DFT results

- Fe<sub>2</sub>Co<sub>3</sub>Ag<sub>3</sub> (space group #99), +1.2% uniaxial strain along [100]: DFT-PBE (remark: doubtful) spin polarization near the Fermi level -52.19 %
- rock-salt TaC: SCAN average volume per atom 11 Å³ per atom; vs lab value: volume 11.04 Å³/atom (diffraction)
- MgGa<sub>2</sub>S<sub>2</sub>Se<sub>2</sub> (space group #5), +1.5% biaxial strain in the (001) plane: CHGNet 0.3.0 (machine-learned potential) average volume per atom 25 Å³ per atom
- AuSn<sub>4</sub> (space group #68), +2.4% uniaxial strain along [001]: DFT-PBE near-Fermi-level density of states (DOS, window half-width ≈ 0.2 eV) 0.439 states/eV per atom